Computed values

Formula; Symmetry; Case; Functional; Result; observed
Mg2SnGeN4; Pc; -; SevenNet-0 (machine-learned potential); formation energy per atom -0.51 eV per atom; -
BiSbSe2Te; P2/m; sheet, 2 layers; DFT-LDA; ionization potential 5.38 eV; -
BSbO4; I-4; (100) surface, 4.8 Å film; r2SCAN meta-GGA; CBM depth below vacuum 2.63 eV; -
2H-WSSe; -; -; HSE06@PBE; theoretical band-gap energy 1.23 eV; WSSe (P3m1): optical gap 1.84 eV (film, 1 layer, photoluminescence band centre)
MnP-type PdGe; Pnma; (010) surface, 3.6 Å film; DFT (PBEsol); DOS within ~0.4 eV of EF 0.515 states/eV per atom; -
InAlPAs; Cm; -; HSEsol; theoretical band-gap energy 1.53 eV; -
Ga5P2As2Sb; I-4m2; -; PET-OMat-S (machine-learned potential); lowest zone-center optical phonon frequency (negative if imaginary) 52.35 cm^-1; -
SrMgSeTe; R3m; (11-20) slab, film 8.7 angstroms in thickness; vdW-DF-cx; ionization potential 4.67 eV; -
wurtzite aluminum nitride; -; (10-10) slab, film 16.2 angstroms in thickness; HSE06+D3(BJ)-ATM; CBM depth below vacuum 2.40 eV; AlN (P63mc): electron affinity 1.9 eV
NbZrO4; P-4m2; V_O^× defect (10-fold site), pure-element reservoirs, 24-atom supercell; DFT (PBEsol); E_form 5.02 eV; -
hexagonal cadmium telluride; P6_3mc; (11-20) slab, film 4.6 angstroms in thickness; DFT (PBEsol); ionization potential 5.56 eV; CdTe (F-43m): ionisation energy 5.9 eV (sum of gap and electron affinity)
hexagonal Pd2Ge; P-62m; (10-10) surface, 11.5 Å film; rev-vdW-DF2; DOS within ~0.2 eV of EF 0.281 states/eV per atom; -